1. wurtzite CdSe in P63mc, (10-10) surface, 14.8 Å film: DFT (LDA) ionization potential (IP) 5.79 eV; vs observed: CdSe (P63mc): ionisation energy 6.6 eV (photoemission threshold)